Computed values

Calculations on ordered HfSe1.5S0.5 (P-3m1, trigonal) with r²SCAN+rVV10 yield a volume of 24.6 Å³ per atom.
With r2SCAN, we obtain for Sr3Zn2Ga4 (P-3m1, trigonal) a volume of 25.6 Å³ per atom.
Calculations on Sm5CuBi3 (P-62m) with r2SCAN yield a volume of 28.2 Å³ per atom.
With r2SCAN, we obtain for Pr2Fe3Co6Si9 (Cmmm, orthorhombic) a volume of 13.2 Å³ per atom.
With PBEsol, we obtain for HfAuIn (F-43m, cubic) a volume of 21.8 Å³ per atom.
With r2SCAN, we obtain for NaBa11Nd6Zn36 (Imm2, orthorhombic) a volume of 25.1 Å³ per atom.
Calculations on K2InCl4F (P4/mmm) with r²SCAN+rVV10 yield a volume of 26.9 Å³ per atom.
Calculations on Sc2Ir5AlB2 (P4/mbm) with r2SCAN yield a volume of 13.2 Å³ per atom.
With r²SCAN+rVV10, we obtain for Na2PtBr6 (sodium hexabromoplatinate(IV)) (Fm-3m, cubic) a volume of 28.6 Å³ per atom.
With r²SCAN+rVV10, we obtain for RbSnAs (P6_3mc, hexagonal) a volume of 33.0 Å³ per atom.
Calculations on RbZn4As3 (P4/mmm) with PBE yield a volume of 23.3 Å³ per atom. Experiment gives it a volume of 22.52 Å³/atom (200 K, diffraction).
With PBE, we obtain for antiperovskite Dy3InN a volume of 22.3 Å³ per atom. Measurements on it find a volume of 21.92 Å³/atom (diffraction).
Calculations on Ta2Ir2B7 (P-6m2, hexagonal) (spin polarization neglected) with PBE yield a volume of 9.9 Å³ per atom.
With r2SCAN, we obtain for SrRu2GeSi (Fdd2, orthorhombic) a volume of 19.9 Å³ per atom.
With HSE06, we obtain for LiAgF2 (R-3m, rhombohedral) a volume of 12.4 Å³ per atom.
Calculations on La(BrO)(CO3) (Amm2) with r2SCAN yield a volume of 16.9 Å³ per atom.
Calculations on Ca2HfO4 (Pbam) with r²SCAN+U yield a volume of 13.1 Å³ per atom.
With r²SCAN+rVV10, we obtain for Ba2RhSb2 (Ibam, orthorhombic) a volume of 34.6 Å³ per atom.
Calculations on Hf5Si3 (P6_3/mcm, hexagonal) with r2SCAN yield a volume of 18.3 Å³ per atom.
With r2SCAN, we obtain for K2Ni2VS4 (P4_2/mcm, tetragonal) a volume of 20.1 Å³ per atom.
Calculations on YInCl4 (P2/c, monoclinic) with r²SCAN+rVV10 yield a volume of 30.1 Å³ per atom.
With r²SCAN+U, we obtain for Na3Fe4O8 (R-3m, rhombohedral) a volume of 11.2 Å³ per atom.
Calculations on Na2CuPdCl6 (P2_1/m, monoclinic) with r²SCAN+rVV10 yield a volume of 23.4 Å³ per atom.
With HSE06, we obtain for M-dysprosium tantalate a volume of 12.2 Å³ per atom. When DyTaO4 (P2/c) is measured, the volume is 12.36 Å³/atom (diffraction).